{"compound": "As₂Ga₃N", "space_group": "I4̄m2, tetragonal", "method": "PBEsol", "Voigt–Reuss–Hill shear modulus [GPa]": 48.04, "Hill-averaged Young's modulus [GPa]": 122.4, "second-order elastic constant C11 [GPa]": 164.3, "second-order elastic constant C12 [GPa]": 46.18, "second-order elastic constant C13 [GPa]": 66.19, "second-order elastic constant C33 [GPa]": 127.1}
{"compound": "LaHfNO2", "space_group": "Pmma", "method": "SevenNet-l3i5 (machine-learned potential)", "volume [A^3/atom]": 14.3}
{"compound": "HfO₆Si₂", "space_group": "C222, orthorhombic", "method": "r2SCAN", "volume [A^3/atom]": 16.8}
{"compound": "Na2In2GeS6", "space_group": "Cc", "method": "HSE06@PBE", "computed band gap [eV]": 3.25, "measured": "band gap = 3.17 eV (powder, 298 K, UV-vis diffuse reflectance)"}
{"compound": "PtSTe₃Ti", "system": "nanosheet, biaxial strain ε∥ = -1.5%", "method": "PBE", "DOS within ~0.2 eV of EF [states/eV per atom]": 0.283}
{"compound": "MoS₆TaZr", "system": "nanosheet", "method": "PBEsol", "net magnetization [μ_B/atom]": 0.00}
{"compound": "tetragonal O₂Zr", "method": "PBE", "static dielectric constant ε0": 92.2, "measured": "static permittivity = 26 (tetragonal, ceramic, 298 K, at 100 kHz)"}
{"compound": "Ni6GeSi", "space_group": "P4/mmm", "system": "-3% biaxial strain in the (001) plane, other dimensions held", "method": "PBE", "computed band gap [eV]": 0.00}